At the HSE06 level, trigonal Ba₃ZnTiWO₉ in P3m1 shows a volume of 13.3 Å3/atom.

At the r²SCAN+U level, the (010) triclinic CrVMoO₇ surface in P1̄ shows an anion-site hydrogen adsorption energy ΔE_ads of -0.37 eV.

At the r²SCAN+D4 level, monoclinic molybdenum dibromide dioxide (MoO₂Br₂) in Cc shows a bulk elastic modulus of 25 GPa.

According to r²SCAN, K2Cu2ThTe4 in C2/m has a heat of formation of -1.02 eV/atom.

According to r²SCAN, a neutral vacancy on the Ca sublattice in orthorhombic Ca₃Pd₆Sb₅ in Pmmn (calcium-rich environment) has a ΔEf of 3.19 eV.

At the band alignment in G0W0 (on r²SCAN's bands) level, the (001) monoclinic SnIrSe surface in P2₁/c (remark: about 0.5 eV more on a face of like energy) shows an IP (G0W0) of 5.27 eV, a G0W0 electron affinity of 4.42 eV and a one-shot GW hole barrier ΔEv from InP for the most stable surface of -0.72 eV.

At the r²SCAN level, Pb3(AsO4)2 in P21/c shows a ρ of 7.46 g/cc, a decomposition energy (negative if stable) of -62 meV atom⁻¹ and an atomisation energy per atom of 4.26 eV/atom. When it is measured, the density is 7.8 g/cm³.

At the DD-RSH-CAM with spin-orbit coupling level, tetragonal AgGaGeSe₄ in I4̄ shows a calculated energy gap of 2.46 eV. Measurements on Ag0.5Ga0.5Ge0.5Se2 (alloy, I-42d) find a band gap of 1.85 eV (optical absorption).

According to r²SCAN, monoclinic Li₂HfWO₆ in Pc has a volume of 10.9 Å3/atom.

At the r²SCAN+rVV10 level, meisserite (Na₅UO₂(HSO₄)(SO₄)₃·H₂O) shows a heat of formation of -1.95 eV/atom.

According to r²SCAN, cubic ScV₂Al₂₀ in Fd3̄m has a mean E_vac for a set of vacancies of 0.60 eV.

At the r²SCAN level, orthorhombic YFe₁₀Si₂ in Immm shows a volume of 12.9 Å3/atom.

At the GW (G₀W₀@r²SCAN) level, orthorhombic MgAl₂SiN₄ in Pmn2₁ shows a calculated energy gap of 6.44 eV.

At the r²SCAN level, CsCl-type iron rhodium shows a ρ of 9.84 g/cc, a decomposition energy (negative if stable) of -33 meV atom⁻¹, an atomisation energy per atom of 5.29 eV/atom and a Fermi-level density of states of 0.86 per eV per atom.

At the HSE06 level, triclinic Mg₇CdAl₈O₈N₈ in P1 shows a calculated energy gap including spin-orbit interaction of 3.85 eV, a ρ of 3.39 g/cc and a decomposition energy (negative if stable) of 107 meV atom⁻¹.

At the HSE06 level, rhombohedral Ba₃La₄O₉ in R3 shows a calculated minimum vertical gap between the valence and conduction bands of 4.40 eV, a calculated energy gap including spin-orbit interaction of 4.35 eV, a ρ of 5.87 g/cc and a decomposition energy (negative if stable) of 47 meV atom⁻¹.

At the HSE06 level, orthorhombic Hf₃AsN in Cmcm shows a calculated energy gap of 0.00 eV.

At the r²SCAN level, Sc2TiO5 in Cmc21 shows a heat of formation of -3.68 eV/atom.

At the r²SCAN level, tetragonal HeV₅₄ in P4̄m2 (spin-paired calculation) shows a volume of 13.1 Å3/atom.

According to r²SCAN, orthorhombic Sc₂Ir₃Ge₅ in Ibam (spin-paired calculation) has a volume of 17.2 Å3/atom.

At the r²SCAN level, the (100) surface of FeCo10B3 in Fm-3m shows a surface formation energy of 2.72 J/m².

At the r²SCAN level, a neutral N vacancy in Sc4HfN4 in R-3m (N-rich) shows a ΔEf of 4.42 eV.

According to r²SCAN, tetragonal Nb₂W₃Mo₂ in I4/mmm (elements: metals) has a lowest E_f (antisite pair) of -0.01 eV.

According to r²SCAN+rVV10, tetragonal BaMnPF in P4/nmm has a volume of 20.3 Å3/atom. Measurements on it find a volume of 20.75 Å³/atom (293 K, diffraction).